DFT-PBEsol run on Ni3Ag3Sn2 [Pm] finished: D(E) averaged from about 0.2 eV below to about 0.2 eV above E_F = 0.515 states/eV per atom
r2SCAN+rVV10 run on Sn2SSe3, two-dimensional (2D) nanosheet (remark: doubtful) finished: electron affinity = 5.19 eV
PBE+D3(BJ) run on trigonal HfSnSSe3 [P3m1, no. 156], under biaxial strain of -1.5% in the (0001) plane finished: E(ε) − E(0) = 5.202 meV per atom, average in-plane normal stress (+ tensile, − compressive) = -2.271 GPa
DFT (r2SCAN) run on monoclinic Pd4GeSi3 [Pm, no. 6], under biaxial strain of -2% in the (010) plane finished: D(E) averaged from about 0.2 eV below to about 0.2 eV above E_F = 0.217 states/eV per atom, E(ε) − E(0) = 7.525 meV per atom, average in-plane normal stress (+ tensile, − compressive) = -4.007 GPa
DFT-PBE run on monoclinic Be5Fe2Al4 [C2/m, no. 12], ε_biax = +2.4% in the (001) plane, all other strains zero finished: D(E) averaged from about 0.4 eV below to about 0.4 eV above E_F = 0.394 states/eV per atom, E(ε) − E(0) = 12.84 meV per atom, average in-plane normal stress (+ tensile, − compressive) = 7.236 GPa
r2SCAN+SOC run on cubic Cu3GaN [Pm-3m, no. 221], at 7.5 GPa finished: D(E) averaged from about 0.2 eV below to about 0.2 eV above E_F = 0.352 states/eV per atom
PET-OMat-S (machine-learned potential) run on orthorhombic LaTiO3 [Pnma] finished: atomic volume = 12.6 Å³/atom [experiment: volume 12.52 Å³/atom (diffraction)]
revTPSS run on Ag3Sb [Pm-3m] finished: D(E) averaged from about 0.2 eV below to about 0.2 eV above E_F = 0.285 states/eV per atom
PET-OMat-S (machine-learned potential) run on tetragonal CoFeN2 [P-4m2, no. 115], under biaxial strain of +2.4% in the (001) plane finished: atomic volume = 9.6 Å³/atom
DFT-PBE run on monoclinic GeSiO4 [P21, no. 4], [001], [010] shear strain component = +2.25% finished: mean nearest-neighbour distance = 1.672 angstrom, shortest center-to-vertex distance in the Ge coordination polyhedron = 1.754 angstrom, largest Ge–ligand distance in the first coordination shell = 1.771 angstrom
DFT-PBEsol run on TiSiC2 [P3m1] (remark: doubtful) finished: conduction-band effective mass = 0.77 m₀
EAM (force field) run on W4Mo3 [C2/m], -0.75% uniaxial strain along [001] finished: E(ε) − E(0) = 1.038 meV per atom, σ (uniaxial, tension positive) = -2.802 GPa
DFT (LDA) run on tetragonal RuPtPd4Si6 [I-42m, no. 121] finished: ΔE_f = -0.22 eV per atom
PBE+D3(BJ) run on monoclinic CaCdI4 [P2/m, no. 10] finished: ΔE_f = -1.40 eV per atom
DFT-PBE run on LuScTi2O7 [C2/c] (remark: doubtful) finished: conduction-band effective mass = 4.14 m₀
DFT (r2SCAN) run on hexagonal WZrSe4 [P-6m2, no. 187] (remark: doubtful: it includes the strain energy of another functional's geometry) finished: ΔE_f = -0.90 eV per atom